Computed values

Formula & Space group & Case & Theory & Remark & Result & lab value \\
\hline
CoNiPt4 & P4/nmm & 2 + 2 superlattice & GGA-PBEsol & - & crystallographic density Dx 18.27 g/cc; mean NN distance 2.595 angstrom; unit cell dimension a 2.704 angstrom; c 22.33 angstrom; average bond length from Ni to its 12 closest atoms 2.628 angstrom; average bond length from Co to its 12 closest atoms 2.634 angstrom & - \\
AuPd & R-3m & 4 + 4 superlattice & HSE & - & average DOS within approximately ±0.4 eV of the Fermi level 0.487 states/eV per atom & - \\
FeLiSnTa & F-43m & - & LDA & - & effective mass of electrons 0.48 m_e & - \\
CuNiZn2Ge & P2/c & 2 + 2 superlattice & GGA-PBEsol & - & average DOS within approximately ±0.4 eV of the Fermi level 0.268 states/eV per atom; G_VRH 60.31 GPa; Hill-averaged Young's modulus 155.9 GPa; Poisson's ratio νH in the Hill approximation 0.293; longitudinal wave velocity of the polycrystalline aggregate 5.119 km s⁻¹; S-wave velocity of the polycrystalline material 2.771 km s⁻¹ & - \\
Fe2CoAl2Ga2 & Fmmm & 1 + 1 superlattice & r²SCAN & - & crystallographic density Dx 6.752 g/cc; mean NN distance 2.436 angstrom; unit cell dimension a 5.688 angstrom; cell parameter along the b axis 7.913 angstrom; c 7.957 angstrom; average bond length from Al to its 6 closest atoms 2.442 angstrom & - \\
BrCeSe & P4/nmm & - & BEEF-vdW & doubtful: it includes the strain energy of another functional's geometry & formation energy per atom -1.82 eV/atom & - \\
CoIr2Si2 & P-3m1 & - & HSE & - & K0 251 GPa & - \\
MoTe2F & R-3m & - & SCAN+rVV10 & doubtful: it includes the strain energy of another functional's geometry & formation energy per atom -0.41 eV/atom & - \\
V2CGe & P63/mmc & - & GGA-PBEsol & - & V/N 11.5 Å3/atom & - \\
rock-salt ZrN & Fm-3m & - & r²SCAN & - & V/N 12.1 Å3/atom & volume 11.99 Å³/atom (diffraction) \\
CNO2Ti4 & P4/mmm & 1 + 1 superlattice & LAK & - & average DOS within approximately ±0.4 eV of the Fermi level 0.508 states/eV per atom & - \\
MnAl2Ge & P63/mmc & - & LDA & - & average DOS within approximately ±0.4 eV of the Fermi level 0.530 states/eV per atom & - \\
HfS4V & P-3m1 & - & PBEsol+DMFT & - & largest screened d-shell local moment in the paramagnetic phase 0.887 μ_B; largest instantaneous d-electron local moment 1.910 μ_B; effective mass enhancement 1.800 & - \\
TaIr2 & Cmmm & - & GGA-PBEsol & - & average DOS within approximately ±0.4 eV of the Fermi level 0.501 states/eV per atom & - \\
BaMgSr2 & P4mm & - & MACE-MPA-0 (machine-learned potential) & - & G_VRH 9.49 GPa; Hill-averaged Young's modulus 23.39 GPa; elastic tensor component C11 25.96 GPa; elastic tensor component C12 8.06 GPa; elastic tensor component C13 10.90 GPa; elastic tensor component C33 19.73 GPa & - \\
Fe3Ir & P6_3/mmc & - & SevenNet-0 (machine-learned potential) & - & V/N 12.1 Å3/atom & - \\